compound; space group; case; theory; remark; theoretical bandgap [eV]; lab value
ordered LiInTe1.5S0.5; C2; -; GW (G₀W₀@r2SCAN); -; 2.6; -
AlPS2; P2/c; -; DFT (r2SCAN); -; 0.0; -
LaCe2Fe3Ge9; Fmm2; +1.5% biaxial strain in the (001) plane; hybrid DFT (HSE06); -; 0.0; -
Bi2S2Se; Pnnm; -; hybrid DFT (HSE06); -; 1.3; -
CuSn2Sb3; Cm; -; hybrid DFT (HSE06); -; 0.0; -
ordered Hf0.5Zr0.5Mo2O8; C2; -0.5% biaxial strain in the (001) plane; DFT-PBEsol; -; 2.9; -
AgCuMgSiSe4; I-4; -; hybrid DFT (HSE06); -; 1.9; -
Cs2KVCl6; Fm-3m; -; DFT (LDA); -; 0.0; -
Ga2Se2Te; I41md; -0.5% biaxial strain in the (100) plane; PBEsol+D3(BJ); doubtful: the result may owe much to the strain of another method's geometry; 1.7; -
ordered Sc0.2Al0.8N; Immm; -3.6% biaxial strain in the (001) plane; DFT-PBEsol; -; 1.2; Sc0.2Al0.8N (wurtzite, P63mc): band gap = 5.4 eV (film, optical absorption)
Hf2NiSi2; C2/m; +2.4% biaxial strain in the (001) plane, other dimensions held; DFT (LDA); -; 0.0; -
GaSc3N4; C2/m; -; hybrid DFT (HSE06); -; 1.6; -
ordered Sn1.5Si2.5GeC3; P3m1; -0.8% biaxial strain in the (0001) plane; rev-vdW-DF2; -; 0.0; -
Cu2HgGa2S5; Cm; on the lattice of Cu2HgIn2S5; hybrid DFT (HSE06); -; 0.9; -
ZnMn2SnO6; R3; spins ferromagnetic; hybrid DFT (HSE06); -; 1.1; -
CuInSn; R-3m; -; DFT (r2SCAN); -; 0.0; -
ordered Hg0.5Zn0.5Se0.25Te0.75; P-4m2; -; PBEsol0; -; 1.3; -
PdGeSe4; P2/m; +3% biaxial strain in the (100) plane, other dimensions held; r2SCAN-L; -; 0.0; -
LTO La2CuO4; -; +1.5% shear strain between [001] and [100]; DFT (r2SCAN); -; 0.0; -
LaMgPO; R-3m; -; B3LYP; -; 3.3; -
Yb2O2S; P-3m1; at 12 GPa; hybrid DFT (HSE06); "doubtful: two programs disagree under PBEsol; 4f levels left out"; 4.3; -
C10H6S2; P-1; at 4 GPa; M05-2X; -; 5.2; -
Ti2Co3Mg2; R3m; on the lattice of Ti2Co3Al2; DFT-PBEsol; -; 0.0; -
HfWTi2Si4; Pmm2; at 6 GPa; vdW-DF3-opt2; -; 0.0; -
AgScPt2Ga2; P-3m1; -; SCAN; -; 0.0; -
Fe2Pd3Pt3; Fmmm; -; hybrid DFT (HSE06); -; 0.0; -
La2PtAs2; P63/mmc; -1.5% biaxial strain in the (0001) plane; DFT-PBEsol; -; 0.0; -
TiSn3SSe7; P3m1; -; HSE12; -; 1.0; -
NiCoGe; P63/mmc; -; WC; -; 0.0; -
B2PN; Pm; -; B3PW91; -; 2.7; -
PbTe; P63/mmc; -; DFT-PBEsol; -; 0.0; PbTe (rock salt, Fm-3m): band gap = 0.32 eV (300 K)
PdTeO3; P21/m; -1% biaxial strain in the (001) plane; evGW0@PBEsol; -; 1.5; -